Simulation summary

At the DFT-r2SCAN level, monoclinic YTl$_2$BiSe$_3$S (Pm) shows a volume of 29.0 Å³ per atom. According to DFT-r2SCAN, rhombohedral La$_3$Au$_3$SbAs$_2$H$_3$ (R3) has a volume of 19.6 Å³ per atom. According to r²SCAN+rVV10, monoclinic Zr$_2$FeGe (P2$_1$/m) has a volume of 17.7 Å³ per atom. According to optPBE-vdW, monoclinic LuSc$_2$Sn$_3$O$_6$ (C2/m) has a volume of 16.0 Å³ per atom. At the DFT-r2SCAN level, monoclinic Sb$_2$Te$_2$O$_7$ (C2/m) shows a volume of 16.7 Å³ per atom. According to DFT-PBEsol, tetragonal Ni$_2$CuAl (I4/mmm) (under biaxial strain of -1% in the (001) plane) has a volume of 11.1 Å³ per atom. According to DFT-PBEsol, monoclinic NaC$_2$S$_2$ (C2/m) has a volume of 21.7 Å³ per atom. At the MACE-MPA-0+D3(BJ) (machine-learned potential) level, cubic germanium(IV) fluoride (I-43m) shows a volume of 17.5 Å³ per atom. Experimentally, it has a volume of 16.50 Å³/atom (diffraction). According to PET-OMAD-S (machine-learned potential), CuAu-ordered GaAlN2 (P-4m2) has a volume of 10.9 Å³ per atom. According to r²SCAN+SOC, Ag4Au2TaNbS8 (P-4m2) (-3% biaxial strain in the (001) plane) has a volume of 25.8 Å³ per atom. According to DFT-PBEsol, trigonal ZnCd$_2$STe$_2$ (P3m1) has a volume of 29.0 Å³ per atom. According to DFT (LDA), tetragonal Sr$_3$PtO$_4$ (I4/mmm) has a volume of 14.8 Å³ per atom. According to DFT-HSE06, monoclinic HgZn$_3$TeSe$_3$ (Pm) has a volume of 26.0 Å³ per atom. According to AM05, InGaAl2N4 (C2/m) has a volume of 9.7 Å³ per atom. At the DFT-r2SCAN level, tetragonal SrSnC (P4/nmm) shows a volume of 23.2 Å³ per atom. According to DFT-HSE06, hexagonal CsScS$_2$ (P6$_3$/mmc) has a volume of 25.8 Å³ per atom. According to PET-OMAD-S (machine-learned potential), BaSrRh4Ge2As2 (No. 38) has a volume of 19.8 Å³ per atom. According to DFT-r2SCAN, cubic ZnCdGa$_4$O$_8$ (F-43m) has a volume of 11.0 Å³ per atom. According to DFT (LDA), TaW4 (R-3m) has a volume of 15.7 Å³ per atom. At the DFT-r2SCAN level, orthorhombic MnFeAl (Fmm2) (remark: doubtful: it relaxed to a cell whose proportions differ from the given one's by over 8%) shows a volume of 12.7 Å³ per atom. According to SevenNet-l3i5+D3(BJ) (machine-learned potential), H2Sb2ZrO6 (P-3m1) has a volume of 16.9 Å³ per atom. At the DFT-r2SCAN level, monoclinic Al$_5$Sb$_3$As$_2$ (Cm) shows a volume of 26.7 Å³ per atom. According to DFT-HSE06, orthorhombic Zr$_3$CuAu$_5$Al$_3$ (Imm2) has a volume of 17.5 Å³ per atom. At the HSEsol level, tetragonal BaPtZn$_2$Si (I4mm) shows a volume of 20.2 Å³ per atom.